DFT results

Cs2CuNbSe4 (Fddd) by GLLB-SC => theoretical minimum direct band gap 3.228 eV
Ba2TiSnO6 (Pmm2), +1.6% uniaxial strain along [001], other dimensions held by PET-OMAD-S (machine-learned potential) => elastic strain energy 2.000 meV atom⁻¹, uniaxial normal stress (compression negative) 2.899 GPa
PtBi (platinum monobismuthide) (P63/mmc, No. 194), in the PtSb lattice by PET-OMAD-S (machine-learned potential) (remark: without LO-TO splitting) => highest optical phonon frequency at Γ 182 cm-1
BPS4 (boron thiophosphate) (I222, No. 23), (001) plane strained biaxially by +3.6% by PBEsol+D3 => volume 20.9 A^3/atom [measured: unstrained BPS4 (I222): volume = 22.15 Å³/atom (diffraction)]
MgSnAs2 (P3m1, No. 156) by DFT (PBEsol) => DOS within ~0.2 eV of EF 0.097 states/eV per atom
Pb2ZrTiO6 (lead zirconate titanate 50/50) (I4mm, No. 107) by DFT (PBEsol) => a-axis lattice constant 5.669 Å, unit-cell edge length c 8.299 Å, density 8.089 g/cm^3, ⟨dNN⟩ 2.050 Å, minimum distance from Zr to its nearest neighbors 1.949 Å, d_max from Zr to its first coordination shell 2.337 Å
AgTaP2 (R-3m), at 5 GPa by DFT (PBE) => DOS within ~0.2 eV of EF 0.342 states/eV per atom, mean carrier speed at the Fermi energy 3.959 10⁵ m/s
ZnSiN2 (zinc silicon nitride) (P3m1, No. 156) by DFT (PBEsol) (remark: without LO-TO splitting) => highest optical phonon frequency at Γ 1003 cm-1
VSeTe, sheet, +0.5% biaxial strain in its plane by DFT (PBE) => ⟨dNN⟩ 2.578 Å, geometric thickness (center to center of the outermost atoms) 3.519 Å, minimum distance from V to its nearest neighbors 2.507 Å, d_max from V to its first coordination shell 2.723 Å
Sr3Ca3V5O15 (P1, No. 1) by PBE+U => net magnetic moment μ 0.27 Bohr magnetons per atom
MgCdSn2O6 (R3), +1.5% uniaxial strain along [0001] by r2SCAN meta-GGA => average lateral strain -0.293 %
hcp gold by vdW-DF-cx (remark: without LO-TO splitting) => highest optical phonon frequency at Γ 161 cm-1
MgSiO3 (magnesium metasilicate) (R3c, No. 161) by PBE+U => theoretical VBM–CBM gap 4.99 eV [measured: MgSiO3 (enstatite, Pbca): band gap = 8.8 eV (300 K, normal-incidence specular reflectance)]
Co5Ge2Si3 (P4/mmm) by SevenNet-0 (machine-learned potential) => E_form -0.31 eV atom⁻¹
Ge2Sn (I4/mmm, No. 139) by r2SCAN meta-GGA => DOS within ~0.2 eV of EF 0.501 states/eV per atom
CsTlF3 (Fm-3m, No. 225) by GLLB-SC => theoretical VBM–CBM gap 3.48 eV
Al2PAs (Pm, No. 6), ε_[010] = -0.8%, uniaxial by HSE06@PBE => theoretical VBM–CBM gap 1.93 eV
Ni2AsSb (P-6m2, No. 187), pressurized to 4 GPa by DFT (PBE) => softest optical mode frequency at q = 0 (negative if unstable) 124.5 cm-1
galena (lead sulphide) by PET-OMat-S (machine-learned potential) (remark: without LO-TO splitting) => highest optical phonon frequency at Γ 41 cm-1 [measured: highest zone-centre phonon = 65 cm⁻¹ (at 300 K)]
ZrNiSn (P-62m), on the lattice of ZrNiAl by DFT (PBEsol) => DOS within ~0.2 eV of EF 0.857 states/eV per atom
HfSn3O8 (Pmm2, No. 25) by CHGNet 0.3.0 (machine-learned potential) => volume 11.8 A^3/atom
Al3AsSb2 (P3m1, No. 156) by DFT (PBEsol) => arithmetic mean of the Voigt and Reuss shear moduli 30.40 GPa, Young's modulus (Voigt–Reuss–Hill average) 77.68 GPa, elastic tensor component C11 102.0 GPa, elastic tensor component C12 39.61 GPa, elastic tensor component C13 29.89 GPa
LuFe2O4 (R-3m, No. 166), FM by DFT (PBE) => DOS within ~0.2 eV of EF 0.465 states/eV per atom, spin polarization around the Fermi energy -99.61 %, highest spin magnetic moment among all atomic sites 3.877 μB
CuZn5Te6 (P3m1, No. 156) by PET-OMat-S (machine-learned potential) => softest optical mode frequency at q = 0 (negative if unstable) 20.96 cm-1